ordered chalcopyrite zinc tin phosphide | BEEF-vdW (remark: without LO-TO splitting) | maximum zone-center phonon frequency (no LO-TO splitting): 336 cm⁻¹
cobalt titanate in R3̄ | r²SCAN+D3 (remark: without LO-TO splitting) | maximum zone-center phonon frequency (no LO-TO splitting): 685 cm⁻¹ [measured: highest zone-centre phonon 693 cm⁻¹ (ilmenite, single crystal, 300 K, polarized Raman scattering)]
potassium thioantimonate in Cmc2₁ | BEEF-vdW (remark: without LO-TO splitting) | maximum zone-center phonon frequency (no LO-TO splitting): 358 cm⁻¹ [measured: highest zone-centre phonon 390 cm⁻¹ (powder, Raman)]
rock salt silver fluoride in Fm3̄m | optB88-vdW (remark: without LO-TO splitting) | maximum zone-center phonon frequency (no LO-TO splitting): 182 cm⁻¹ [measured: zone-centre TO phonon 5.1 THz (NaCl structure)]
tetragonal Na3SbS4 in P-421c | r²SCAN-L (remark: without LO-TO splitting) | maximum zone-center phonon frequency (no LO-TO splitting): 384 cm⁻¹
α-tin | hybrid DFT (HSE06) (remark: without LO-TO splitting) | maximum zone-center phonon frequency (no LO-TO splitting): 194 cm⁻¹ [measured: Sn (alpha (diamond cubic), Fd-3m): highest zone-centre phonon 196.7 cm⁻¹ (film, 300 K, Raman mapping)]
wurtzite CdSe in P63mc | MS2 (remark: without LO-TO splitting) | maximum zone-center phonon frequency (no LO-TO splitting): 183 cm⁻¹
Ag2WO4 in Pnn2 | SCAN (remark: without LO-TO splitting) | maximum zone-center phonon frequency (no LO-TO splitting): 888 cm⁻¹ [measured: Ag2WO4 (Fd-3m): highest zone-centre phonon 912 cm⁻¹ (powder, micro-Raman)]
cadmium chloride in R3̄m | rVV10 (remark: without LO-TO splitting) | maximum zone-center phonon frequency (no LO-TO splitting): 223 cm⁻¹
1T-titanium diselenide | DFT (r2SCAN) (remark: without LO-TO splitting) | maximum zone-center phonon frequency (no LO-TO splitting): 298 cm⁻¹
hcp magnesium | revPBE+D3 (remark: without LO-TO splitting) | maximum zone-center phonon frequency (no LO-TO splitting): 290 cm⁻¹ [measured: highest zone-centre phonon 7.23 THz (hcp, 290 K, Γ3+ mode, from force-constant fit to measured phonon data)]
monoclinic gallium telluride | rVV10 (remark: without LO-TO splitting) | maximum zone-center phonon frequency (no LO-TO splitting): 261 cm⁻¹ [measured: highest zone-centre phonon 284 cm⁻¹ (Raman scattering)]
hexagonal indium nitride | optB86b-vdW (remark: without LO-TO splitting) | maximum zone-center phonon frequency (no LO-TO splitting): 552 cm⁻¹ [measured: InN (F-43m): highest zone-centre phonon 457 cm⁻¹ (film, Raman scattering)]
hexagonal copper(II) sulfide | optB88-vdW (remark: without LO-TO splitting) | maximum zone-center phonon frequency (no LO-TO splitting): 418 cm⁻¹ [measured: CuS (P63/mmc): highest zone-centre phonon 475 cm⁻¹ (film, Raman spectroscopy)]
potassium lead chloride in P2₁/c | LAK (remark: without LO-TO splitting) | maximum zone-center phonon frequency (no LO-TO splitting): 214 cm⁻¹
rock salt strontium selenide | revPBE (remark: without LO-TO splitting) | maximum zone-center phonon frequency (no LO-TO splitting): 120 cm⁻¹ [measured: zone-centre TO phonon 141 cm⁻¹]
3C-silicon carbide | revPBE+D3 (remark: without LO-TO splitting) | maximum zone-center phonon frequency (no LO-TO splitting): 807 cm⁻¹ [measured: highest zone-centre phonon 797.5 cm⁻¹ (3C (zinc blende), 292 K, FTIR reflectance)]
zinc blende boron phosphide | hybrid DFT (HSE06) (remark: without LO-TO splitting) | maximum zone-center phonon frequency (no LO-TO splitting): 843 cm⁻¹ [measured: highest zone-centre phonon 794 cm⁻¹ (zinc blende, 300 K, Raman scattering)]
O3-lithium cobalt oxide | r²SCAN0 (remark: without LO-TO splitting) | maximum zone-center phonon frequency (no LO-TO splitting): 656 cm⁻¹ [measured: highest zone-centre phonon 595 cm⁻¹ (rhombohedral layered, Raman spectroscopy)]
zirconium trisulfide in P2₁/m | r²SCAN+rVV10, harmonic (remark: without LO-TO splitting) | maximum zone-center phonon frequency (no LO-TO splitting): 538 cm⁻¹ [measured: highest zone-centre phonon 530 cm⁻¹ (ZrSe3 type, Ag mode, S-S pair stretch, Raman)]
rhombohedral bismuth telluride | LAK (remark: without LO-TO splitting) | maximum zone-center phonon frequency (no LO-TO splitting): 136 cm⁻¹ [measured: highest zone-centre phonon 138.7 cm⁻¹ (rhombohedral tetradymite-type, single crystal, 15 K, polarized Raman)]
chalcopyrite copper gallium sulfide | rev-vdW-DF2 (remark: without LO-TO splitting) | maximum zone-center phonon frequency (no LO-TO splitting): 346 cm⁻¹ [measured: highest zone-centre phonon 372 cm⁻¹ (chalcopyrite, Raman spectroscopy)]
Ba₂CuTeO₆ in C2/m | rev-vdW-DF2 (remark: without LO-TO splitting) | maximum zone-center phonon frequency (no LO-TO splitting): 638 cm⁻¹
w-aluminum nitride | r²SCAN-L (remark: without LO-TO splitting) | maximum zone-center phonon frequency (no LO-TO splitting): 732 cm⁻¹ [measured: AlN (F-43m): highest zone-centre phonon 646 cm⁻¹ (film, infrared spectroscopic ellipsometry)]